cubic CaF2 [Fm-3m, No. 225], biaxially strained by +1% in the (001) plane
functional: HSE06@PBE
theoretical lowest direct bandgap: 9.313 eV
experiment: unstrained CaF2 (Fm-3m): smallest direct gap 12.1 eV (far-UV reflectance)